orthorhombic ZrV2W3Si3 [Amm2] was studied in PET-OMat-S (machine-learned potential), where its formation energy from the elements equals -0.33 eV atom⁻¹.

Experimentally, CoSi2 (Fm-3m) has a volume of 12.87 Å³/atom (diffraction). CoSi2 [P4/mmm] was studied in PET-OMat-S (machine-learned potential), where its cell volume per atom equals 12.7 A^3/atom.

Within PBE+D3(BJ), tetragonal Pd5AlI2 [I4/mmm] is found to have a formation energy from the elements of -0.50 eV atom⁻¹.

Within PBEsol, orthorhombic SrScSn2Si2 [Amm2] is found to have a cell volume per atom of 22.7 A^3/atom.

Within PBEsol, a hexagonal HfZrN2(11-20) slab [P-6m2] (6.3 Å thick) is found to have a density of states within about 0.2 eV of the Fermi energy of 0.561 states/eV per atom.

Within LDA, the (111) surface of Al3Zn [Pm-3m] (9.3 Å film) (remark: doubtful: it includes the strain energy of another functional's geometry) is found to have a γ_surf of 0.92 J m-2.

The (001) surface of Ag2Cd [Immm] (4.5 Å film) was studied in optB88-vdW, where its density of states within about 0.2 eV of the Fermi energy equals 0.319 states/eV per atom.

Measurements on TiO2 (Pbcn) find a band gap of 3.18 eV (powder, nanostructure, valence-loss EELS and UV-VIS diffuse reflectance). Ga replacing Ti (Ga_Ti) in TiO2-II [Pbcn] (25% Ga-doped) was studied in MS2, where its computed max. energy gap near EF equals 1.804 eV and its computed gap between the highest occupied and lowest unoccupied levels equals 0.589 eV.

Experiment gives bulk NiSi (Pnma) a band gap of 0 eV (metallic, no gap). The (001) surface of MnP-type NiSi [Pnma] (11.1 Å film) was studied in LDA, where its computed band gap equals 0.00 eV.

monoclinic ScInGa2O6 [Cm] was studied in MACE-MPA-0+D3(BJ) (machine-learned potential), where its bulk modulus B0 equals 111 GPa.

Within mBJ, the neutral O interstitial (O_i) in monoclinic InGa2As3 [Pm] (24-atom host supercell) is found to have a computed max. energy gap near EF of 1.051 eV and a computed gap between the highest occupied and lowest unoccupied levels of 1.051 eV.

Within PBEsol, a monoclinic ZnWO4(001) slab [P2/c] (7.5 Å thick) is found to have a valence band maximum below the vacuum level of 7.63 eV.

Si replacing In (Si_In) in CuPt-ordered InAlP2 (1 out of 7) was studied in PBE+D3 (remark: doubtful: it includes the strain energy of another functional's geometry), where its energy of substitution equals 0.69 eV.

Within revPBE, orthorhombic WTi3O8 [C222] (remark: doubtful: it includes the strain energy of another functional's geometry) is found to have a formation energy from the elements of -2.55 eV atom⁻¹.

Within r2SCAN, P replacing O (P_O) (next to 2 Ru and 1 W) in orthorhombic WRuO4 [Cmmm] (6.25% P-doped) is found to have a density of states within about 0.4 eV of the Fermi energy of 0.322 states/eV per atom.

Within PBEsol, Li3N [P6/mmm] is found to have a computed minimum direct band gap of 1.288 eV.

As measured, ScN (Fm-3m) has a volume of 10.94 Å³/atom (diffraction). Within LDA, rock-salt ScN [Fm-3m] is found to have a cell volume per atom of 10.9 A^3/atom.

As measured, bulk Cs2NaInCl6 (Fm-3m) has an optical gap of 4.9 eV (powder, UV-vis absorption). a double perovskite Cs2NaInCl6(110) slab (11.1 Å thick) was studied in HSE06@PBE, where its computed band gap equals 4.34 eV.

A (10-10) thin film of ZnO (roughly 11 Å in thickness, outermost Zn sites occupied by Cd) was studied in optB88-vdW, where its valence band maximum below the vacuum level equals 5.31 eV.

Ca replacing Sr (Ca_Sr) in orthorhombic SrRuO3 [Imma] (1 out of 6) was studied in PBEsol, where its energy of substitution equals 0.07 eV.

Within r2SCAN+D4, Hg substituting for Ga (site 1 of 4) in InGa4As5 [R3m] (1 in 16) (remark: doubtful) is found to have a cell spin magnetic moment of 0.481 μB and a maximum local spin moment of 0.045 μB.

hexagonal PdNiSi [P-62m] was studied in SCAN, where its density of states within about 0.4 eV of the Fermi energy equals 0.258 states/eV per atom.

Within PW91, a trigonal Tl2As2TiS6(10-10) slab [P-3] (17.2 Å thick) is found to have a computed band gap of 1.07 eV.

Within PBE0@PBE, a (010) film of MgZn2S3 (about 12 Å thick ({110} on the underlying cubic axes), with Te for the outermost S) is found to have an E_vac − E_CBM of 2.62 eV.